Computed values

Q: What does r2SCAN+rVV10 give for LiBeN (P2_1/c, monoclinic)?
A: The volume is 8.3 Å³ per atom.
Experimentally, it has a volume of 8.58 Å³/atom (diffraction).

Task: estimate the DFT-r2SCAN result for Ni3Si7P10 (C222, orthorhombic).
Answer: volume 17.3 Å³ per atom